Calculated properties

r2SCAN meta-GGA gives Ca2Pd2Sn (C2/c) a states at Fermi level with spin-orbit coupling of 0.63 per eV per atom.

r2SCAN meta-GGA predicts that Sc4Pd2PtAu (R-3m) has a shear modulus of 41.8 GPa, a Young's modulus of 113 GPa, a Poisson ratio of 0.35, a density of 8.95 g/cm³, a hydrostatic bulk modulus of 127 GPa and a universal anisotropy index of 0.03.

r2SCAN meta-GGA gives ZrCoAs2 (P4/nmm) (remark: metallic, and in good metals electrons carry most of the heat) a bulk over shear modulus of 1.96, a longitudinal sound speed of 5.51 km/s, a transverse sound speed of 3.03 km/s, a mean sound speed of 3.38 km/s, a Debye temperature of 397 K and a minimum lattice thermal conductivity of 1.0 W/(m K).

r²SCAN+U shifted to the HSE06 gap gives Tl2BaWF8 (P-1) a refractive index at 589 nm (at 40° from b) of 1.74, a refractive index at 589 nm (nearly perpendicular to the ab plane) of 1.80 and a refractive index at 589 nm (at 45° from a) of 1.84.

r²SCAN+U predicts that Na4Sc3VO8 (R-3m) has a nearest neighbours (V–O) of 2.08 Å, a nearest neighbours (Sc–O) of 2.11 Å and a nearest neighbours (Na–O) of 2.39 Å.

r2SCAN meta-GGA gives Ta5RuRh4 (P4/mmm) a plasma frequency of 6.19 eV, a rms Fermi velocity of 5.36 ×10⁵ m/s, a resistivity times mean free path of 7.40 ×10⁻¹⁶ Ω m², a lowest plasma frequency of 5.12 eV, a highest plasma frequency of 6.66 eV and a resistivity times mean free path along best axis of 6.42 ×10⁻¹⁶ Ω m².

r²SCAN+rVV10 gives CH4CsN3 (Pnma) a hydrostatic bulk modulus of 28.2 GPa.

r2SCAN meta-GGA gives Ca5Pt4Au (P4/mmm) a colour CIELAB (L*) of 87, a colour CIELAB (a*) of 0.00, a colour CIELAB (b*) of 10 and a colour CIELAB (C*) of 10.

r²SCAN+U predicts that Na4NiRuO6 (C2) has a mean Bader charge (Na) of 0.86 e, a mean Bader charge (Ni) of 1.39 e, a mean Bader charge (Ru) of 2.08 e and a mean Bader charge (O) of -1.15 e.

HSE06 hybrid DFT gives silver chromium diselenide (R3m) a calculated least direct gap of 1.46 eV. In the lab, AgCrSe2 (R3m) shows a smallest direct gap of 0.84 eV (film, 100 nm, optical absorption edge).

r²SCAN+rVV10 predicts that Cs2VSe3 (Cmcm) has an electrons per atom (filled shells, Cs 5p) of 6.0, a band centre from the valence band top (filled shells, Cs 5p) of -8.60 eV, an electrons per atom (filled shells, V 3d) of 3.7, a band centre from the valence band top (filled shells, V 3d) of -1.78 eV, an electrons per atom (filled shells, Se 4p) of 4.8 and a band centre from the valence band top (filled shells, Se 4p) of -2.09 eV.

r2SCAN meta-GGA predicts that V6RuGe (Pm-3) has an interband ε2 (3 eV) of 19 and an interband ε2 (5 eV) of 11.